As measured, undoped Zn3Ta2O8 (C2/c) has a band gap of 4.5 eV (powder, UV-Vis diffuse reflectance). Within DD-r²SCANH, Se substituting for Zn (site 1 of 2) in Zn3Ta2O8 (C2/c) (1 in 6) is found to have a calculated widest band gap in the vicinity of the Fermi level of 3.951 eV and a calculated gap between the highest occupied and lowest unoccupied levels of 3.951 eV.

In experiments on undoped CuSiO3 (dehydrated dioptase, R-3), the band gap is 3.52 eV (powder, 300 K, UV-VIS reflectance). Within GW (G₀W₀@HSE06), a substitutional Mg impurity at the Si site (Mg_Si) in CuSiO3 (Pmma) (1-in-8 replacement) (remark: not the ground state; doubtful) is found to have a calculated widest band gap in the vicinity of the Fermi level of 2.477 eV and a calculated gap between the highest occupied and lowest unoccupied levels of 2.477 eV.

SnK2TeO6 (R3) was studied in PBEsol, where its calculated widest band gap in the vicinity of the Fermi level equals 2.623 eV and its calculated gap between the highest occupied and lowest unoccupied levels equals 2.623 eV.

Within TM, a substitutional Ba impurity at the Cs site (Ba_Cs) in cesium silver fluoride (Cs2AgF5) (P4/mmm) (12.5% Ba doping) (remark: doubtful: the cells may be in different spin or electronic states, so their differences needn't come from the stated change) is found to have a calculated widest band gap in the vicinity of the Fermi level of 3.317 eV and a calculated gap between the highest occupied and lowest unoccupied levels of 0.000 eV.